DFT results

Within DFT (PBEsol), copper nickel iron sulfide (CuNi4FeS8) in F-43m (-1% uniaxial strain along [111]) is found to have an a-axis length of 9.321 Å, a crystallographic density Dx of 5.009 g/cm^3, an average nearest-neighbor distance of 2.179 Å, a d_min(Ni–first shell) of 2.240 Å, a d_max from Ni to its first coordination shell of 2.270 Å and a mean transverse normal strain of 0.350 %.
Within PBE+D3(BJ), selenium disulfide (SeS2) in C2 (C2 order with 67% unlike pairs) is found to have an a-axis length of 7.570 Å, a lattice parameter b of 4.030 Å, a lattice constant c of 4.661 Å, a crystallographic density Dx of 3.343 g/cm^3 and an average nearest-neighbor distance of 2.134 Å.
Within DFT (r2SCAN), magnesium tin cadmium oxide (MgSnCd2O4) in C2/m (at 12 GPa) is found to have an a-axis length of 10.69 Å, a lattice parameter b of 3.191 Å, a lattice constant c of 5.764 Å, a crystallographic density Dx of 7.448 g/cm^3 and an average nearest-neighbor distance of 2.199 Å.
Within DFT (PBEsol), hafnium tungsten titanium oxide (Hf2WTiO8) in Pm is found to have an a-axis length of 4.771 Å, a lattice parameter b of 3.071 Å, a lattice constant c of 9.517 Å, a crystallographic density Dx of 8.534 g/cm^3, an average nearest-neighbor distance of 1.994 Å and a cell angle beta (conventional cell) of 90.51 °.
silver indium tin antimonide (Ag3In3SnSb) in Pm (-1.2% biaxial strain in the (010) plane) was studied in DFT (r2SCAN), where its a-axis length equals 5.598 Å, its lattice parameter b equals 4.629 Å, its lattice constant c equals 7.350 Å, its crystallographic density Dx equals 7.921 g/cm^3, its average nearest-neighbor distance equals 2.821 Å and its d_min(Sb–first shell) equals 2.800 Å.
titanium tantalum niobium carbide (TiTaNbC3) in I4mm (+1% uniaxial strain along [110]) was studied in DFT (r2SCAN), where its a-axis length equals 3.151 Å, its lattice constant c equals 13.26 Å, its crystallographic density Dx equals 9.028 g/cm^3, its average nearest-neighbor distance equals 2.171 Å, its d_min(C–first shell) equals 2.158 Å and its d_max from C to its first coordination shell equals 2.292 Å.
Within DFT (PBE), alpha-gallium phosphate (-2.4% biaxial strain in the (0001) plane) is found to have an a-axis length of 4.890 Å, a lattice constant c of 11.39 Å, a crystallographic density Dx of 3.479 g/cm^3, an average nearest-neighbor distance of 1.595 Å, a d_min(P–first shell) of 1.547 Å and a d_max from P to its first coordination shell of 1.547 Å. When unstrained GaPO4 (trigonal, P3121) is measured, the density is 3.567 g/cm³. When unstrained GaPO4 (α-quartz structure, P3121) is measured, a = 4.874, c = 11.033 Å (173 K, diffraction).
Na2CoVF7 in C2/m was studied in PBE+U, where its a-axis length equals 13.00 Å, its lattice parameter b equals 7.367 Å, its lattice constant c equals 7.593 Å and its cell angle beta (conventional cell) equals 125.7 °.
barium iridium phosphide (BaIr2P2) in I4/mmm was studied in DFT (PBEsol), where its a-axis length equals 3.940 Å, its lattice constant c equals 12.52 Å, its crystallographic density Dx equals 9.976 g/cm^3 and its average nearest-neighbor distance equals 2.552 Å. As measured, it has a = 3.946, c = 12.572 Å (ThCr2Si2-type tetragonal, ceramic, 300 K, powder XRD).
the Hf-Ta-Ni compound HfTaNi6 in P-6m2 (+1% biaxial strain in the (11-20) plane) was studied in DFT (PBEsol), where its a-axis length equals 5.159 Å, its lattice constant c equals 4.293 Å, its crystallographic density Dx equals 12.05 g/cm^3, its average nearest-neighbor distance equals 2.487 Å, its d_min(Ta–first shell) equals 2.547 Å and its d_max from Ta to its first coordination shell equals 2.633 Å.
Ca2SbVO6 in I4/m was studied in DFT (PBE), where its a-axis length equals 5.511 Å, its lattice constant c equals 7.951 Å, its crystallographic density Dx equals 4.797 g/cm^3 and its average nearest-neighbor distance equals 2.082 Å.
Within DFT (PBEsol), In5GaN4As2 in P31m is found to have an a-axis length of 6.485 Å, a lattice constant c of 6.014 Å, a crystallographic density Dx of 6.442 g/cm^3 and an average nearest-neighbor distance of 2.185 Å.
Within DFT (PBEsol), scandium aluminum nitride (Sc2AlN3) in P-3m1 is found to have an a-axis length of 3.075 Å, a lattice constant c of 7.475 Å, a crystallographic density Dx of 4.310 g/cm^3 and an average nearest-neighbor distance of 2.153 Å.
scandium aluminate (ScAlO3) in I4/mcm (at 16 GPa) was studied in DFT (PBEsol), where its a-axis length equals 4.964 Å, its lattice constant c equals 7.086 Å, its crystallographic density Dx equals 4.563 g/cm^3, its average nearest-neighbor distance equals 1.873 Å, its d_min(Al–first shell) equals 1.772 Å and its d_max from Al to its first coordination shell equals 1.835 Å. Experiment gives ScAlO3 (perovskite, Pnma) at ambient pressure a density of 4.28 g/cm³.
zinc metasilicate (ZnSiO3) in C2/m (+1% uniaxial strain along [010]) was studied in DFT (PBE), where its a-axis length equals 12.25 Å, its lattice parameter b equals 2.884 Å, its lattice constant c equals 5.824 Å, its crystallographic density Dx equals 4.747 g/cm^3, its average nearest-neighbor distance equals 1.775 Å and its d_min(Zn–first shell) equals 1.924 Å. Measurements on unstrained ZnSiO3 (amorphous) find a density of 3.86 g/cm³ (glass).
Within DFT (PBEsol), silver lithium oxide (AgLiO) in P4/mmm (at 2.5 GPa) is found to have an a-axis length of 2.878 Å, a lattice constant c of 4.117 Å, a crystallographic density Dx of 6.369 g/cm^3, an average nearest-neighbor distance of 2.043 Å and a mean distance between the lithium site and the 4 closest atoms of 2.035 Å.
η-AuSn4 in Ccce was studied in DFT (r2SCAN), where its a-axis length equals 6.588 Å, its lattice parameter b equals 11.91 Å, its lattice constant c equals 6.488 Å, its crystallographic density Dx equals 8.764 g/cm^3 and its average nearest-neighbor distance equals 2.893 Å. In the lab, it shows a = 6.516 Å (298 K, Bond X-ray diffractometry, on the paper's own axes). In the lab, AuSn4 (η, PtSn4 type, Aea2) shows a density of 9.2 g/cm³.
Within DFT (PBEsol), titanium niobium silicide (TiNbSi4) in F222 (+1.5% uniaxial strain along [001]) is found to have an a-axis length of 4.766 Å, a lattice parameter b of 8.241 Å, a lattice constant c of 8.696 Å, a crystallographic density Dx of 4.923 g/cm^3, an average nearest-neighbor distance of 2.558 Å and a d_min(Nb–first shell) of 2.597 Å.
Within PBE+D3(BJ), tungsten ditelluride (WTe2) in Pmn21 (-1% uniaxial strain along [010]) is found to have an a-axis length of 3.490 Å, a lattice parameter b of 6.200 Å, a lattice constant c of 13.69 Å, a crystallographic density Dx of 9.841 g/cm^3, an average nearest-neighbor distance of 2.745 Å and a d_min(W–first shell) of 2.715 Å. Experimentally, WTe2 (orthorhombic Td, Pmn21) has a = 3.496, b = 6.282, c = 14.073 Å (earlier experimental lattice parameter, on the paper's own axes). Experimentally, unstrained WTe2 (Pmn21) has a density of 9.43 g/cm³.
W2S3Se in P-3m1 (+2.4% biaxial strain in the (0001) plane) was studied in PBE+D3(BJ), where its a-axis length equals 3.260 Å, its lattice constant c equals 24.43 Å, its crystallographic density Dx equals 8.016 g/cm^3, its average nearest-neighbor distance equals 2.446 Å, its d_min(Se–first shell) equals 2.537 Å and its d_max from Se to its first coordination shell equals 2.537 Å.
RbMnAlF6 in Imma was studied in PBE+U, where its a-axis length equals 7.247 Å, its lattice parameter b equals 7.450 Å and its lattice constant c equals 10.28 Å.
Within DFT (PBEsol), the Rh-Co compound RhCo3 in P-6m2 (+2.4% uniaxial strain along [0001]) is found to have an a-axis length of 2.537 Å, a lattice constant c of 8.222 Å, a crystallographic density Dx of 10.13 g/cm^3, an average nearest-neighbor distance of 2.476 Å, a d_min(Co–first shell) of 2.456 Å and a d_max from Co to its first coordination shell of 2.593 Å.
Within DFT (PBE), cubic rubidium germanium iodide (at 1.5 GPa) is found to have an a-axis length of 5.845 Å, a crystallographic density Dx of 4.480 g/cm^3, an average nearest-neighbor distance of 3.165 Å, a d_min(Ge–first shell) of 2.923 Å, a d_max from Ge to its first coordination shell of 2.923 Å and a volume change of -6.799 %. Measurements on RbGeI3 (Pm-3m) at ambient pressure find a = 5.994 Å (diffraction).
Within DFT (PBEsol), indium gallium phosphide (In2Ga3P5) in R3m (at 2 GPa) is found to have an a-axis length of 3.933 Å, a lattice constant c of 48.46 Å, a crystallographic density Dx of 4.557 g/cm^3, an average nearest-neighbor distance of 2.381 Å, a d_min(In–first shell) of 2.467 Å and a d_max from In to its first coordination shell of 2.518 Å.